Computed values

Crystal  Symmetry  System  Theory  Remark  Result  experiment
BaSi2  P4332  -  HSE06  -  unit-cell edge length a 6.711 Å; ρ_calc 4.252 g cm⁻³; mean nearest-neighbour (NN) spacing 2.754 Å; minimum first-shell distance around Ba 3.378 Å; distance from barium to the furthest atom in its first coordination sphere 3.408 Å  a = 6.715 Å; BaSi2 (orthorhombic BaSi2 type, Pnma): density = 3.68 g/cm³
C6H4BrNO2  P-1, #2  at p = 1.5 GPa  HSE06+D3  -  unit-cell edge length a 3.720 Å; b-axis lattice constant 5.710 Å; cell parameter along the c axis 14.42 Å; ρ_calc 2.260 g cm⁻³; mean nearest-neighbour (NN) spacing 1.206 Å; average distance from the Br site to the atoms in its nearest-neighbour shell 1.884 Å  -
Sc3Ni  Cmcm, #63  -3% biaxial strain parallel to (001)  r2SCAN  -  unit-cell edge length a 3.226 Å; b-axis lattice constant 10.84 Å; cell parameter along the c axis 9.216 Å; ρ_calc 3.989 g cm⁻³; mean nearest-neighbour (NN) spacing 2.572 Å; minimum first-shell distance around Sc 2.553 Å  -
RuRh2In3  P4/mmm  -  r2SCAN  -  unit-cell edge length a 3.215 Å; cell parameter along the c axis 9.572 Å; ρ_calc 10.93 g cm⁻³; mean nearest-neighbour (NN) spacing 2.765 Å  -
PdCoNi2Si8  R-3m, #166  at p = 6 GPa  r2SCAN  -  unit-cell edge length a 3.791 Å; cell parameter along the c axis 37.81 Å; ρ_calc 5.373 g cm⁻³; mean nearest-neighbour (NN) spacing 2.280 Å  -
CdGe2O5  P-1, #2  -  r2SCAN  -  unit-cell edge length a 5.360 Å; b-axis lattice constant 5.550 Å; cell parameter along the c axis 6.933 Å; ρ_calc 6.199 g cm⁻³; mean nearest-neighbour (NN) spacing 1.837 Å  -
Al7P6Sb  Cm  +1.5% uniaxial strain along [010]  r2SCAN  -  unit-cell edge length a 13.03 Å; b-axis lattice constant 3.998 Å; cell parameter along the c axis 11.73 Å; ρ_calc 2.709 g cm⁻³; mean nearest-neighbour (NN) spacing 2.387 Å; minimum first-shell distance around P 2.355 Å  -
SnSeTe  Immm, #71  at p = 4.5 GPa  rVV10  -  unit-cell edge length a 3.829 Å; b-axis lattice constant 7.619 Å; cell parameter along the c axis 12.81 Å; ρ_calc 5.782 g cm⁻³; mean nearest-neighbour (NN) spacing 2.670 Å; average nearest-neighbor distance at the 4-coordinate Sn site 2.706 Å  -
CH3GeNO  Pnma, #62  -  r²SCAN+D3(BJ)  -  unit-cell edge length a 7.858 Å; b-axis lattice constant 6.474 Å; cell parameter along the c axis 6.885 Å; ρ_calc 2.231 g cm⁻³; mean nearest-neighbour (NN) spacing 1.371 Å  a = 8.01, b = 6.67, c = 6.97 Å (single crystal, 178 K, single-crystal X-ray diffraction, on the paper's own axes)
SrTa2O6  P4/mmm, #123  -1% biaxial strain parallel to (001)  HSE06  -  unit-cell edge length a 3.890 Å; cell parameter along the c axis 8.003 Å; ρ_calc 7.481 g cm⁻³; mean nearest-neighbour (NN) spacing 2.038 Å; minimum first-shell distance around Ta 1.907 Å; distance from tantalum to the furthest atom in its first coordination sphere 2.095 Å  -
Pd5Ni4  Immm  +1% uniaxial strain along [100]  r2SCAN  -  unit-cell edge length a 2.745 Å; b-axis lattice constant 8.086 Å; cell parameter along the c axis 10.81 Å; ρ_calc 10.62 g cm⁻³; mean nearest-neighbour (NN) spacing 2.570 Å; minimum first-shell distance around Pd 2.549 Å  -
Sc4Sb3Se  Pmm2, #25  -  r2SCAN  -  unit-cell edge length a 4.094 Å; b-axis lattice constant 6.830 Å; cell parameter along the c axis 7.110 Å; ρ_calc 5.212 g cm⁻³; mean nearest-neighbour (NN) spacing 2.899 Å  -
Hf3NbCN3  Amm2, #38  -0.5% biaxial strain parallel to (001)  r2SCAN  -  unit-cell edge length a 3.183 Å; b-axis lattice constant 6.379 Å; cell parameter along the c axis 9.079 Å; ρ_calc 12.30 g cm⁻³; mean nearest-neighbour (NN) spacing 2.228 Å; minimum first-shell distance around C 2.199 Å  -
InSnBi  I4mm, #107  -  PBEsol  -  unit-cell edge length a 3.582 Å; cell parameter along the c axis 12.90 Å; ρ_calc 8.877 g cm⁻³; mean nearest-neighbour (NN) spacing 3.285 Å  -
C14H10  P21, #4  -  r²SCAN+D3(BJ)  doubtful: two programs disagree under rVV10  unit-cell edge length a 8.380 Å  a = 8.472, b = 6.166, c = 9.467 Å (on the paper's own axes)
NaBiS2  I41/amd  +1% uniaxial strain along [110]  PBEsol  -  unit-cell edge length a 5.637 Å; cell parameter along the c axis 11.61 Å; ρ_calc 5.333 g cm⁻³; mean nearest-neighbour (NN) spacing 2.802 Å; minimum first-shell distance around S 2.796 Å; distance from sulfur to the furthest atom in its first coordination sphere 3.008 Å  -
AgSbGa2S5  -  freestanding sheet  r2SCAN  -  unit-cell edge length a 3.807 Å; mean nearest-neighbour (NN) spacing 2.388 Å; vertical distance between the top and bottom atoms 12.66 Å; minimum first-shell distance around Sb 2.700 Å; distance from antimony to the furthest atom in its first coordination sphere 2.816 Å  -
hexagonal W2N3  -  +2.4% strain applied along the [0001] axis  r²SCAN+D3(BJ)  -  unit-cell edge length a 2.887 Å; cell parameter along the c axis 15.76 Å; ρ_calc 11.96 g cm⁻³; mean nearest-neighbour (NN) spacing 2.045 Å; minimum first-shell distance around W 2.003 Å; distance from tungsten to the furthest atom in its first coordination sphere 2.216 Å  unstrained W2N3 (P63/mmc): a = 2.89, c = 15.286 Å
TiRhCoGe  R3m, #160  +1.6% biaxial strain parallel to (0001)  PBEsol  -  unit-cell edge length a 4.274 Å; cell parameter along the c axis 10.13 Å; ρ_calc 8.771 g cm⁻³; mean nearest-neighbour (NN) spacing 2.518 Å; minimum first-shell distance around Co 2.493 Å; distance from cobalt to the furthest atom in its first coordination sphere 2.622 Å  -
Ta3V3N10  Amm2, #38  +1% biaxial strain parallel to (001)  r2SCAN  -  unit-cell edge length a 10.06 Å; b-axis lattice constant 3.873 Å; cell parameter along the c axis 9.786 Å; ρ_calc 7.276 g cm⁻³; mean nearest-neighbour (NN) spacing 1.906 Å; minimum first-shell distance around Ta 1.994 Å  -
Cu2ZnGeTe4  I-42m, #121  +1% biaxial strain parallel to (110)  r2SCAN  -  unit-cell edge length a 6.034 Å; cell parameter along the c axis 12.11 Å; ρ_calc 5.844 g cm⁻³; mean nearest-neighbour (NN) spacing 2.589 Å; minimum first-shell distance around Te 2.563 Å; distance from tellurium to the furthest atom in its first coordination sphere 2.685 Å  unstrained Cu2ZnGeTe4 (stannite, I-42m): density = 6.067 g/cm³ (300 K, X-ray); unstrained Cu2ZnGeTe4 (I-42m): a = 5.95, c = 11.89 Å (powder X-ray diffraction)
ordered PtS1.6Se0.4  P-3m1, #164  at p = 1 GPa  HSE06+D3  -  unit-cell edge length a 3.567 Å; cell parameter along the c axis 24.89 Å; ρ_calc 8.418 g cm⁻³; mean nearest-neighbour (NN) spacing 2.393 Å; minimum first-shell distance around Pt 2.375 Å; distance from platinum to the furthest atom in its first coordination sphere 2.466 Å  -
Mn4FeNi3  Pmmm  +1% uniaxial strain along [010]  PBEsol  -  unit-cell edge length a 2.883 Å; b-axis lattice constant 4.026 Å; cell parameter along the c axis 7.993 Å; ρ_calc 8.087 g cm⁻³; mean nearest-neighbour (NN) spacing 2.452 Å; minimum first-shell distance around Ni 2.463 Å  -
Ti4MoGeSi2  Imm2, #44  +1.2% biaxial strain parallel to (001)  r2SCAN  -  unit-cell edge length a 3.724 Å; b-axis lattice constant 4.312 Å; cell parameter along the c axis 15.16 Å; ρ_calc 5.677 g cm⁻³; mean nearest-neighbour (NN) spacing 2.648 Å; minimum first-shell distance around Si 2.646 Å  -